Calculations on Sr2ZrO2S2 (I4/mmm) with SevenNet-0 (machine-learned potential) yield a cell volume per atom of 19.6 Å³ per atom. Calculations on orthorhombic lead monoxide (under biaxial strain of +2.4% in the (100) plane) with r2SCAN+rVV10 yield an E_strain of 6.149 meV/atom and a half-trace of the in-plane stress tensor (compression negative) of 2.244 GPa. Calculations on Pb4SnSe3Te2 (R-3m) with PET-OMat-S (machine-learned potential) yield an E_f of -0.47 eV atom⁻¹. With evGW0@PBEsol, we obtain for gold trichloride (P2_1/c) (under 8 GPa) a computed minimum direct band gap of 2.398 eV. Calculations on gallium(III) arsenide (Cmcm) with WC (remark: doubtful: it includes the strain energy of another functional's geometry) yield an E_f of -0.06 eV atom⁻¹. Experimentally, GaAs (F-43m) has a formation enthalpy of -17 kcal/mol (298 K). With HSEsol, we obtain for TaO2 (I41/a) a computed energy gap of 1.27 eV. When TaO2 (P42/mnm) is measured, the band gap is 0.3 eV (film, spectroscopic ellipsometry). Calculations on AgHg2InSe4 (Ama2) with GAM yield an energy per atom referenced to the I-42m atomic arrangement of 6.984 meV/atom. Calculations on anti-CdI2-type CTa2 with r²SCAN yield a crystal density of 14.96 g/cm3, a mean nearest-neighbour (NN) spacing of 2.192 Å, a cell length a of 3.113 Å, a unit cell dimension c of 4.946 Å and an avg. NN distance at the Ta site (3 neighbors) of 2.192 Å. Measurements on CTa2 (P-3m1) find a density of 15.1 g/cm³ (298 K) and a = 3.106, c = 4.946 Å (293 K, diffraction). With r²SCAN, we obtain for ZrRu2Sn (Fm-3m) an E_f of -0.66 eV atom⁻¹. With SCAN0, we obtain for LuScRh2Te2 (P-4m2) a computed energy gap of 1.29 eV. With HSE03, we obtain for La2Rh4FeAs3 (P-4m2) a magnetic moment per atom of 0.32 μB/atom. Calculations on W7Rh6 (R-3m) with SevenNet-0 (machine-learned potential) (remark: without LO-TO splitting) yield a highest-frequency Γ mode without LO–TO splitting of 340 1/cm. Calculations on CoNi4Ag3 (P4mm) with GGA-PBEsol yield a cell length a of 3.747 Å, a unit cell dimension c of 7.269 Å, a crystal density of 10.04 g/cm3, a mean nearest-neighbour (NN) spacing of 2.487 Å, a min. Ag–1NN distance of 2.591 Å and a longest Ag bond length in the first coordination shell of 2.857 Å. With GGA-PBEsol, we obtain for Hf2VRu (P4/mmm) (remark: not the ground state) an E_f of -0.29 eV atom⁻¹. With SevenNet-0 (machine-learned potential), we obtain for Ti4Mn3Fe (I4/mmm) (+1.6% strain along the [001] axis, no transverse cell relaxation) an E_strain of 3.781 meV/atom and an axial stress under uniaxial loading (tensile positive) of 5.620 GPa. With MS-B86bl, we obtain for ZnTiBr6 (R-3) a directionally averaged hole effective mass (harmonic mean) of 0.712 m₀.